Calculated properties

Compound; Space group; Functional; Remark; Result; measured
BaCuPd2F8; P-1; r²SCAN+U; -; calculated Eg (direct) 1.33 eV; -
Ta4Co5As5; I-4; GW (G₀W₀@r²SCAN); -; "calculated Eg (direct) 1.46 eV; Z_VBM 0.70; quasi-particle pole strength at the conduction band bottom 0.76; calculated fundamental gap including spin–orbit effects 1.40 eV; calculated spin-orbit-corrected direct band-gap energy 1.46 eV"; -
Pu3Br7Cl; P3m1; HSE; -; calculated Eg (direct) 0.19 eV; -
GaNbO4; I-4; HSE; -; "calculated Eg (direct) 6.62 eV; calculated fundamental gap including spin–orbit effects 6.62 eV"; -
Ni5P6TeO24; R3; HSE; -; "calculated Eg (direct) 0.35 eV; calculated fundamental gap including spin–orbit effects 0.34 eV"; -
Cs2Ca2US6; C2/m; HSE; -; "calculated Eg (direct) 2.52 eV; calculated fundamental gap including spin–orbit effects 2.32 eV; calculated spin-orbit-corrected direct band-gap energy 2.34 eV"; -
Sr5H(PO4)3; P63/m; HSE; -; "calculated Eg (direct) 5.80 eV; calculated fundamental gap including spin–orbit effects 5.73 eV"; -
Li4CrF6; P21/c; HSE; -; calculated Eg (direct) 4.59 eV; -
NaLiSnF6; P-31c; HSE; -; "calculated Eg (direct) 8.00 eV; calculated fundamental gap including spin–orbit effects 7.92 eV; calculated spin-orbit-corrected direct band-gap energy 7.99 eV"; -
Cs2NaPuAt6; Fm-3m; HSE; -; calculated Eg (direct) 2.63 eV; -
delta-Er2S3; P21/m; HSE; 4f levels left out; calculated Eg (direct) 2.30 eV; band gap = 2.58 eV (monoclinic, single crystal)
BaRu2O6; Pbam; HSE; -; calculated Eg (direct) 1.71 eV; -
Ta2O5; Cmcm; HSE; -; "calculated Eg (direct) 4.82 eV; calculated fundamental gap including spin–orbit effects 4.67 eV; calculated spin-orbit-corrected direct band-gap energy 4.81 eV"; "Ta2O5 (Amm2): band gap = 4.0 eV (powder, diffuse reflectance); Ta2O5 (phase not stated): band gap = 4.0 eV (approximate)"
CsPaH2Cl8; P-1; HSE; -; "calculated Eg (direct) 4.26 eV; calculated fundamental gap including spin–orbit effects 4.08 eV; calculated spin-orbit-corrected direct band-gap energy 4.08 eV"; -
CsRbZrCl6; P-31c; HSE; -; "calculated Eg (direct) 5.07 eV; calculated fundamental gap including spin–orbit effects 5.04 eV"; -
hexagonal SmPO4; -; HSE; 4f levels left out; calculated Eg (direct) 7.12 eV; -
Tl2Ag3(PO4)3; C2/c; HSE; -; "calculated Eg (direct) 2.10 eV; calculated fundamental gap including spin–orbit effects 2.05 eV; calculated spin-orbit-corrected direct band-gap energy 2.05 eV"; -
Ca2CrF6; P42/mnm; HSE; -; calculated Eg (direct) 3.58 eV; -
Ba5Si2N6; P212121; HSE; -; "calculated Eg (direct) 2.51 eV; calculated fundamental gap including spin–orbit effects 2.47 eV"; -
Cs4Cr2S5; P-1; r²SCAN+rVV10; -; calculated Eg (direct) 0.63 eV; -
BiHgO2Br; P21/m; HSE; -; "calculated Eg (direct) 3.10 eV; calculated fundamental gap including spin–orbit effects 2.57 eV; calculated spin-orbit-corrected direct band-gap energy 3.04 eV"; -
CaGeS2; Pmc21; HSE; -; "calculated Eg (direct) 1.06 eV; calculated fundamental gap including spin–orbit effects 1.06 eV"; -
Hg2As2O7; P-1; r²SCAN; -; "calculated Eg (direct) 1.66 eV; calculated fundamental gap including spin–orbit effects 1.16 eV"; -
RbK2UTe4; P2/m; HSE; -; calculated Eg (direct) 0.94 eV; -